First-principles data

Compound  Symmetry  Theory  Result  lab value
Ti3NbN4  P4/mmm  PBE  lattice constant a 3.043 Å; lattice constant c 8.574 Å; density 6.120 g/cm³; mean distance to the nearest neighbour 2.115 Å; shortest distance between two atoms 2.097 Å  -
NaCl-type cadmium sulfide  -  PBE  lattice constant a 5.501 Å; density 5.766 g/cm³; mean distance to the nearest neighbour 2.750 Å; mean distance from S to its 6 nearest neighbours 2.750 Å  a = 5.464 Å (powder); CdS (P63mc): density 4.82 g/cm³ (300 K)